{"compound": "LaMoN3", "space_group": "R3c", "method": "r²SCAN+D4", "volume [Å³ per atom]": 13.0}
{"compound": "BaHgTe₂", "space_group": "Pmc2₁", "method": "r²SCAN+rVV10", "volume [Å³ per atom]": 37.4}
{"compound": "HfTa₄C₄N", "space_group": "I4/m", "method": "DFT (r2SCAN)", "ΔE_f [eV/atom]": -0.91}
{"compound": "RbCaN", "space_group": "P4/nmm", "method": "DFT (r2SCAN)", "volume [Å³ per atom]": 22.0}
{"compound": "zinc-blende CuCl", "space_group": "F-43m", "method": "DFT (r2SCAN)", "magnetic moment [μ_B/atom]": 0.00}
{"compound": "Cu₂B₂SeS₃", "space_group": "P222₁", "method": "hybrid DFT (HSE06)", "calculated minimum direct energy gap [eV]": 2.68}
{"compound": "inverse Heusler Mn₂CoGe", "method": "DFT-PBE", "magnetic moment [μ_B/atom]": 0.75, "observed": "saturation moment per atom 0.7475 μB (polycrystal, 5 K, SQUID)"}
{"compound": "ScFeH₄", "space_group": "Cmcm", "method": "DFT (r2SCAN)", "volume [Å³ per atom]": 7.1}
{"compound": "GdMgBC₂", "space_group": "C2/m", "method": "DFT (r2SCAN)", "largest atomic magnetic moment [Bohr magnetons]": 6.90, "magnetization [T]": 1.16, "energy by which FM order is favored over the best competing order [meV per magnetic atom]": 0.0}
{"compound": "AlOF", "space_group": "Pmn21", "method": "hybrid DFT (HSE06)", "calculated band gap E_g [eV]": 6.47}
{"compound": "double perovskite Cs₂AgGaBr₆", "system": "gap: HSE06, wavelength: 589, thickness: 500", "method": "r²SCAN+rVV10 with independent particles and HSE06's gap, at long wavelengths", "index of refraction n(λ → ∞) at the independent-particle level": 2.10, "long-wavelength birefringence in the independent-particle approximation": 0.000}
{"compound": "Y2Co17", "space_group": "R-3m", "system": "transition: Curie", "method": "PBE force theorem, Monte Carlo", "magnetic ordering temperature T_C (force theorem) [K]": 1208, "observed": "Curie temperature 1167 K (Th2Zn17 type)"}